Crystal; Space group; Theory; Formation energy [eV per atom]; measured
ZrIrBe; Pnma; DFT-r2SCAN; -0.8; -
RbFeZnAs2; I-4m2; DFT-HSE06; -0.4; -
HgAs2O6; P63/mcm; DFT-r2SCAN; -1.1; -
YIr3; R-3m; DFT-r2SCAN; -0.6; -
NaMgSb; F-43m; DFT-r2SCAN; -0.6; -
SrZnSnSe4; Ama2; r2SCAN+rVV10; -1.1; -
C15 YIr2; Fd-3m; DFT-r2SCAN; -0.9; formation enthalpy = -178.2 kJ/mol (powder, direct synthesis calorimetry at 1473 K)
Ta2CrOs; Fm-3m; DFT-r2SCAN; -0.3; -
Ag2CuTaSe4; P-42m; DFT-PBE; -0.5; -
CaCoC; P4_2/mmc; DFT-r2SCAN; 0.1; -
K2Cu7Te6; R32; r2SCAN+rVV10; -0.3; -
ThIrSn; P-62m; DFT-r2SCAN; -1.0; -